DFT results

spinel LiTi2O4 / r2SCAN+U / Ti spin moment 0.59 μB
Sr2Co2O5 [Ima2] / LAK / compression modulus 103 GPa
Co3O4 [Fd-3m] / HSEsol / Co spin moment 2.44 μB; vs expt.: ordered moment = 3.26 μB (for Co²⁺ on the tetrahedral site, at 4.2 K, by neutron diffraction)
cesium mercury chloride Cs2HgCl4 [Pnma] / r2SCAN0 / calculated minimum direct band gap 5.39 eV